First-principles data

Crystal	Space group	Case	experimental value	Method	Remark	Mean atomic volume [Å³ per atom]
Cd$_4$Se$_5$Sn	R-3m	-	-	r²SCAN	-	23.8
IrLiSnTi	F-43m	-	-	GGA-PBEsol	-	15.2
Bi$_2$EuMg	I4/mmm	-	-	HISS	-	31.2
HfZrPtTe6	Cm	-	-	rVV10	-	30.4
ordered Sc$_{0.6}$In$_{0.2}$Al$_{0.2}$N	R3m	+0.75% (10-10) biaxial strain	-	PET-MAD-S 1.6 (machine-learned potential)	-	11.1
LiNa$_2$PSe$_4$	I-4	-	-	GGA-PBEsol	-	24.2
GeLiNaO$_6$Te	R3	-2% (0001) biaxial strain	-	PET-MAD-S 1.6 (machine-learned potential)	-	11.3
AlHf$_3$	Pm-3n	-	-	DFT-LDA	-	19.3
P$_4$Zr$_3$	I-43d	-	-	GGA-PBEsol	-	16.9
K$_2$LiNaO$_4$Pb	Cm	-	-	r²SCAN	-	15.1
ordered AlTe$_{0.5}$Se$_{0.5}$	P-6m2	-	-	PET-OMat-S+D3(BJ) (machine-learned potential)	-	27.4
BrNSn	R-3m	-	-	r²SCAN+rVV10	-	18.8
C$_2$Cr$_4$GaNi	P-6m2	uniaxial strain ∥ [11-20]: +1.5%	-	PET-OMat-S (machine-learned potential)	-	10.8
Ge$_2$O$_6$PbSr	Fm-3m	uniaxial strain ∥ [111]: +0.75%	-	r²SCAN	-	11.3
AgCu$_2$I$_4$	P-42m	P = 1 GPa	-	GFN1-xTB (tight binding)	-	31.8
O$_8$Se$_3$Te	Pm	uniaxial strain ∥ [010]: +2%	-	r²SCAN+D3(BJ)	-	14.4
In6GaBi	P4/mmm	-3% biaxial strain in the (100) plane	-	r²SCAN	-	26.5
Bi$_2$GeO$_5$	Cmc2$_1$	-1.5% (001) biaxial strain	unstrained Bi2GeO5 (Cmc21): volume = 14.46 Å³/atom (diffraction)	MACE-MPA-0 (machine-learned potential)	-	14.9
Cu$_2$Ni	P-3m1	-	-	WC	-	10.9
ZnInGaSnN4	Aem2	Cm order with 100% unlike pairs	-	GGA-PBEsol	-	13.4
CdPb$_2$S$_4$Sn	P4mm	-	-	r²SCAN	-	24.9
C$_4$H$_8$N$_2$O$_3$	P2$_1$	P = 1 GPa	C4H8N2O3 (P21) at ambient pressure: volume = 8.03 Å³/atom (90 K, diffraction)	r²SCAN+D3(BJ)	-	7.5
GaAl2P2As	P3m1	-	-	GFN1-xTB (tight binding)	-	21.9
tetragonal erbium(III) phosphate	-	-	volume = 11.73 Å³/atom (diffraction)	GGA-PBEsol	-	11.8
Sr2BiSbO2S3	P1	-	-	GGA-PBEsol	doubtful: it relaxed to a cell whose proportions differ from the given one's by over 8%	21.7
Cd$_2$MgSSe$_2$	Imm2	-	-	TPSS	-	27.4
Ba$_3$GeO	Pm-3m	-	-	HSE	-	31.0
Au4Ga3Pb3	P3m1	-	-	HSE	-	23.2
ordered Ta$_{0.25}$Nb$_{0.75}$As$_{0.5}$P$_{0.5}$	C2	-	-	r²SCAN	-	16.7
NNb$_2$	I4$_1$/amd	-	-	r²SCAN	-	13.3
simple cubic Sb	-	-	volume = 31.55 Å³/atom (diffraction)	PET-OMAD-S (machine-learned potential)	-	28.7
TiCo6Al6	Immm	-	-	GGA-PBEsol	-	12.5